formula & symmetry & system & experimental value & functional & remark & result \\
\hline
famatinite-type Cu3AsSe4 & - & +1.5% biaxial strain in the (100) plane & - & PET-OMAD-S (machine-learned potential) & - & atomic volume 21.1 Å³ per atom \\
Ni3Cu3Sn2 & Pm & +1.5% shear strain between [010] and [001] & - & GGA-PBEsol & - & density of electronic states g(E) within roughly 0.2 eV on either side of the Fermi level 0.483 states/eV per atom; total energy per atom referenced to zero strain 0.527 meV atom⁻¹; shearing stress (τ) 0.879 GPa \\
HfZrSe4 & - & sheet, +1.2% uniaxial strain in its plane, at right angles to a shortest lattice vector & - & GGA-PBEsol & - & resulting in-plane strain in the transverse direction -0.220 % \\
MgAl2ZrO6 & Imm2 & - & - & PW91 & - & hole eff. mass (directional harmonic avg.) 1.285 m_0 \\
Sn2CO2 & - & two-dimensional (2D) nanosheet, +6% biaxial strain in its plane & - & r²SCAN & - & EA 5.87 eV \\
rhombohedral BiFeO3 & - & - & ordered moment = 4.11 μB (rhombohedrally distorted perovskite, single crystal, for Fe) & GGA-PBE & - & largest local magnetic moment (spin contribution) 3.701 μB \\
Ge3STe2 & I4/mmm & - & - & PET-OMAD-S (machine-learned potential) & - & elastic stiffness c44 19.38 GPa; ν (Hill average) 0.241; longitudinal acoustic velocity (polycrystalline average) 4.102 km/s; shear sound speed (polycrystalline) 2.396 km/s; ΘD (elastic) 275.9 K \\
beta-BaCu2S2 & - & +1% uniaxial strain along [100] & unstrained BaCu2S2 (Pnma): volume = 19.67 Å³/atom (diffraction) & RPBE & - & atomic volume 20.5 Å³ per atom \\
Sr2AgGaO4 & P4/mmm & - & - & MACE-MPA-0 (machine-learned potential) & - & lowest zone-centre optic mode frequency (negative when imaginary) 56.80 cm-1 \\
BaSnZr2O6 & Pmm2 & - & - & r²SCAN & doubtful & hole eff. mass (directional harmonic avg.) 2.084 m_0 \\
GaS & - & two-dimensional (2D) nanosheet, on the lattice of GaSe & - & GGA-PBE & - & ionization potential (IP) 6.08 eV \\
ZrTiSi2 & P21/m & - & - & GGA-PBE & - & density of electronic states g(E) within roughly 0.2 eV on either side of the Fermi level 0.301 states/eV per atom \\